Simulation summary

We ran GGA-PBEsol on CdAs2 in I4122 (-1.6% uniaxial strain along [001]) and found that its computed band-gap energy is 0.3 eV. Measurements on unstrained CdAs2 (tetragonal, I4122) find a band gap of 1.0 eV.
When Hf2PtSe2S2Te2 in Cm is calculated with B1WC, the computed band-gap energy is 0.7 eV.
We ran GGA-PBEsol on Sc3AlN4 in #221 ((001) biaxial strain, ε_∥ = +4.5%, ε_⊥ = 0) and found that its computed band-gap energy is 0.3 eV.
When VCo3Al2 in #123 is calculated with HISS, the computed band-gap energy is 0.0 eV.
When TaW2MoP4 in #5 is calculated with optB88-vdW, the computed band-gap energy is 0.0 eV.
We ran BEEF-vdW on PtTe2 in Pnnm and found that its computed band-gap energy is 0.0 eV. As measured, PtTe2 (layered 1T, P-3m1) has a band gap of 0.5 eV (monolayer, scanning tunneling spectroscopy).
We ran HSE06 hybrid DFT on In4BP2Sb3 in R3m and found that its computed band-gap energy is 0.0 eV.
We ran r2SCAN meta-GGA on Zr3MnO in Pm-3m (-2% uniaxial strain along [110]) and found that its computed band-gap energy is 0.0 eV.
We ran DD-PBE0 on Cu2CdHfSe2Te2 in Fmm2 and found that its computed band-gap energy is 1.4 eV.
We ran DD-r2SCANH on strontium nitride fluoride in #166 (in the Ba2NF lattice) and found that its computed band-gap energy is 2.6 eV.
We ran SG4 on CaMg2Sb2 in #164 (uniaxial strain ε = +0.5% along [11-20]) and found that its computed band-gap energy is 0.5 eV.
When B19 MoIr in Pmma (-2% biaxial strain in the (001) plane) is calculated with HSE06 hybrid DFT, the computed band-gap energy is 0.0 eV. In the lab, unstrained MoIr (Pmma) shows a band gap of 0 eV (a metal, no gap).